Simulation summary

Crystal & Space group & Case & Theory & Result & experiment \\
\hline
M'-yttrium tantalate & - & +0.8% axial strain in the [100] direction & DFT (PBE) & a-axis length 5.189 Å; length of lattice vector b 5.521 Å; unit cell dimension c 5.326 Å; mass density 7.316 g/cm³; average nearest-neighbour interatomic distance 1.993 Å; smallest first-neighbour distance of oxygen 1.888 Å & YTaO4 (M' monoclinic, P2/c): density 7.55 g/cm³ (lightly doped phosphor); YTaO4 (P2/c): a = 5.11, c = 5.292 Å (XRD, on the paper's own axes) \\
MgZnO₂ & R3m, rhombohedral & (0001) biaxial strain, ε = +0.8% & DFT (PBE) & a-axis length 3.297 Å; unit cell dimension c 15.82 Å; mass density 4.071 g/cm³; average nearest-neighbour interatomic distance 1.997 Å; smallest first-neighbour distance of oxygen 1.995 Å; longest O–X distance (X = first-shell neighbor) 2.020 Å & - \\
Cd₂SSe & R3m, rhombohedral & (0001) biaxial strain, ε = +1.5% & DFT (PBE) & a-axis length 4.352 Å; unit cell dimension c 83.11 Å; mass density 4.909 g/cm³; average nearest-neighbour interatomic distance 2.618 Å; smallest first-neighbour distance of cadmium 2.572 Å; longest Cd–X distance (X = first-shell neighbor) 2.688 Å & - \\
MgSnAs₂ & R3m, rhombohedral & -1.5% axial strain in the [112̄0] direction & DFT (PBEsol) & a-axis length 4.298 Å; unit cell dimension c 20.83 Å; mass density 4.430 g/cm³; average nearest-neighbour interatomic distance 2.576 Å; smallest first-neighbour distance of magnesium 2.529 Å; longest Mg–X distance (X = first-shell neighbor) 2.716 Å & - \\
sodium ferrite & C2/m, monoclinic & - & DFT (PBEsol) & a-axis length 5.312 Å; length of lattice vector b 2.972 Å; unit cell dimension c 5.608 Å; mass density 4.388 g/cm³; average nearest-neighbour interatomic distance 2.102 Å; angle between the a and c axes of the conventional cell 108.6 degrees & NaFeO2 (phase not stated): density 4.05 g/cm³ \\
ZnCdW₂O₈ & P2, monoclinic & - & r2SCAN meta-GGA & a-axis length 4.855 Å; length of lattice vector b 5.854 Å; unit cell dimension c 5.016 Å; mass density 7.846 g/cm³; average nearest-neighbour interatomic distance 1.893 Å; angle between the a and c axes of the conventional cell 90.98 degrees & - \\
Y₃FeGa₁₀ & Pmmm, orthorhombic & - & DFT (PBE) & a-axis length 4.124 Å; length of lattice vector b 4.214 Å; unit cell dimension c 15.58 Å & - \\
Zr₂CN & P4/mmm, tetragonal & -3% axial strain in the [001] direction & DFT (PBEsol) & a-axis length 3.281 Å; unit cell dimension c 4.473 Å; mass density 7.189 g/cm³; average nearest-neighbour interatomic distance 2.236 Å; smallest first-neighbour distance of carbon 2.236 Å; longest C–X distance (X = first-shell neighbor) 2.320 Å & - \\
MgGeN2 & P3m1 & +1.5% uniaxial strain along [0001] & r2SCAN meta-GGA & a-axis length 3.200 Å; unit cell dimension c 5.433 Å; mass density 4.305 g/cm³; average nearest-neighbour interatomic distance 1.877 Å; smallest first-neighbour distance of magnesium 1.989 Å; longest Mg–X distance (X = first-shell neighbor) 2.181 Å & unstrained MgGeN2 (Pna21): density 4.41 g/cm³ (X-ray density, X-ray powder diffraction) \\
SbTiNbO₆ & P1̄, triclinic & (001) biaxial strain, ε = +0.5% & r2SCAN meta-GGA & a-axis length 4.872 Å; length of lattice vector b 5.539 Å; unit cell dimension c 8.616 Å; mass density 5.341 g/cm³; average nearest-neighbour interatomic distance 1.903 Å; smallest first-neighbour distance of titanium 1.789 Å & - \\
Heusler Ni₂MnSn & - & (111) biaxial strain, ε = +1.6% & DFT (PBEsol) & a-axis length 6.004 Å; mass density 8.936 g/cm³; average nearest-neighbour interatomic distance 2.548 Å; smallest first-neighbour distance of tin 2.570 Å; longest Sn–X distance (X = first-shell neighbor) 2.610 Å; ε_⊥ (normal to the (111) plane) -0.990 % & unstrained Ni2MnSn (L2_1 Heusler, Fm-3m): a = 6.05 Å \\
Na₁₂Au₂CuAgO₈ & Amm2, orthorhombic & (001) biaxial strain, ε = -3% & DFT (PBE) & a-axis length 4.488 Å; length of lattice vector b 13.30 Å; unit cell dimension c 14.05 Å; mass density 3.837 g/cm³; average nearest-neighbour interatomic distance 2.113 Å; smallest first-neighbour distance of oxygen 1.800 Å & - \\